First-principles data

Q: What does HSEsol give for cubic BaSrTi2O6 (BST 50/50) (Fm-3m)?
A: The V/N is 11.9 Å³ per atom.

Task: estimate the r2SCAN+U result for hexagonal Fe2BP3O12 (P6_3/m).
Answer: V/N 11.6 Å³ per atom
In experiments on it, the volume is 11.49 Å³/atom (293 K, diffraction).

Q: What does RPBE give for cubic aluminium antimonide?
A: The V/N is 30.9 Å³ per atom.
Experiment gives it a volume of 28.86 Å³/atom (diffraction).

Q: What does revPBE+D3 give for orthorhombic Ta2NiS5 (tantalum nickel sulfide) (Cmcm)?
A: The V/N is 18.2 Å³ per atom.

Task: estimate the PBE result for orthorhombic Li2CdGeS4 (Pmn2_1).
Answer: V/N 21.8 Å³ per atom
When it is measured, the volume is 21.10 Å³/atom (296 K, diffraction).

Task: estimate the PBE0 result for rhombohedral Ni3TeO6 (trinickel tellurate) (R3).
Answer: V/N 10.4 Å³ per atom
In the lab, Ni3TeO6 (R3) shows a volume of 10.37 Å³/atom (292 K, diffraction).

Q: What does revPBE+D3 give for cubic CeN (cerium(III) nitride) (Fm-3m)?
A: The V/N is 15.6 Å³ per atom.
In the lab, CeN (Fm-3m) shows a volume of 15.73 Å³/atom (diffraction).

Q: What does PBE+D3 give for LaOs2 (P63/mmc)?
A: The V/N is 18.9 Å³ per atom.
When LaOs2 (Fd-3m) is measured, the volume is 19.29 Å³/atom (diffraction).

Task: estimate the r²SCAN result for anti-NiAs-type chromium(I) hydride.
Answer: V/N 7.8 Å³ per atom

Task: estimate the revPBE+D3 result for tetragonal TiAu2 (I4/mmm).
Answer: V/N 16.2 Å³ per atom
Experimentally, it has a volume of 16.74 Å³/atom (diffraction).

Task: estimate the r²SCAN result for C15 HfMo2.
Answer: V/N 17.9 Å³ per atom
Measurements on HfMo2 (Fd-3m) find a volume of 18.13 Å³/atom (diffraction).

Task: estimate the LDA result for α-strontium metatantalate.
Answer: V/N 12.7 Å³ per atom
In the lab, it shows a volume of 13.12 Å³/atom (diffraction).

Q: What does optB86b-vdW give for tetragonal ThOTe (thorium oxide telluride) (P4/nmm)?
A: The V/N is 21.6 Å³ per atom.
When it is measured, the volume is 21.27 Å³/atom (100 K, diffraction).

Q: What does PBEsol give for gray arsenic (R-3m)?
A: The V/N is 20.9 Å³ per atom.
In the lab, As (R-3m) shows a volume of 21.33 Å³/atom (78 K, diffraction).

Task: estimate the rVV10 result for hexagonal LaBr3 (P63/m).
Answer: V/N 31.7 Å³ per atom
When LaBr3 (P63/m) is measured, the volume is 30.98 Å³/atom (diffraction).

Task: estimate the revPBE result for monoclinic NaCeP2Se6 (P2_1/c).
Answer: V/N 28.2 Å³ per atom
Measurements on NaCeP2Se6 (P21/c) find a volume of 25.52 Å³/atom (293 K, diffraction).

Task: estimate the BLYP result for cubic Laves phase YRh2.
Answer: V/N 18.7 Å³ per atom
When it is measured, the volume is 17.29 Å³/atom (diffraction).

Q: What does LAK give for szomolnokite (FeSO4·H2O)?
A: The V/N is 10.2 Å³ per atom.
In the lab, it shows a volume of 10.12 Å³/atom (193 K, diffraction).

Task: estimate the PBE result for orthorhombic Ba2GdInTe5 (Cmc2_1).
Answer: V/N 37.5 Å³ per atom
In the lab, Ba2GdInTe5 (Cmc21) shows a volume of 35.32 Å³/atom (153 K, diffraction).

Q: What does PBE give for NaInSe2 (R-3m)?
A: The V/N is 24.9 Å³ per atom.
In the lab, NaInSe2 (R-3m) shows a volume of 23.79 Å³/atom (diffraction).

Task: estimate the rVV10 result for orthorhombic HoAu3 (Pmmn).
Answer: V/N 20.6 Å³ per atom
Experimentally, it has a volume of 19.13 Å³/atom (diffraction).

Task: estimate the rVV10 result for orthorhombic Cu3SbSe3 (Pnma).
Answer: V/N 21.8 Å³ per atom
Measurements on it find a volume of 20.70 Å³/atom (diffraction).

Q: What does r²SCAN give for tetragonal CsPb2Br5?
A: The V/N is 35.4 Å³ per atom.

Task: estimate the optB86b-vdW result for α-FeP4 (P21/c).
Answer: V/N 14.4 Å³ per atom
As measured, FeP4 (C2221) has a volume of 14.13 Å³/atom (diffraction).